{"compound": "triclinic BiO6TcV", "space_group": "P1", "method": "HSE06 hybrid DFT", "mean atomic volume [Å^3/atom]": 14.8}
{"compound": "SrAgAuGe", "space_group": "Pmmn", "method": "r2SCAN meta-GGA", "mean atomic volume [Å^3/atom]": 23.2}
{"compound": "YScMnNiIr", "space_group": "P21/c", "system": "no spin", "method": "r2SCAN meta-GGA", "mean atomic volume [Å^3/atom]": 17.4}
{"compound": "monoclinic Al6C6Cr8Th3Y", "space_group": "Cm", "method": "r2SCAN meta-GGA", "mean atomic volume [Å^3/atom]": 14.7}
{"compound": "rhombohedral Cr3SiTe3", "space_group": "R-3m", "method": "r2SCAN meta-GGA", "mean atomic volume [Å^3/atom]": 21.8}
{"compound": "trigonal NbNiP2", "space_group": "P-3m1", "measured": "NbNiP2 (Pnma): volume = 13.78 Å³/atom (diffraction)", "method": "r2SCAN+rVV10", "mean atomic volume [Å^3/atom]": 14.0}
{"compound": "Cu2Mg2O3", "space_group": "C2/m", "method": "r2SCAN meta-GGA", "mean atomic volume [Å^3/atom]": 12.9}
{"compound": "RuRhInSb4", "space_group": "P21/c", "method": "r2SCAN+rVV10", "mean atomic volume [Å^3/atom]": 21.4}
{"compound": "Hg2GeBi4", "space_group": "P21/m", "method": "r2SCAN+rVV10", "mean atomic volume [Å^3/atom]": 31.4}
{"compound": "trigonal Ba3Ge2Sn4", "space_group": "P-3m1", "method": "r2SCAN meta-GGA", "mean atomic volume [Å^3/atom]": 33.3}
{"compound": "Bi4As2S3", "space_group": "P-3m1", "method": "r2SCAN+rVV10", "mean atomic volume [Å^3/atom]": 27.1}
{"compound": "monoclinic BiIrO6Sc", "space_group": "P2", "method": "r2SCAN+rVV10", "mean atomic volume [Å^3/atom]": 12.5}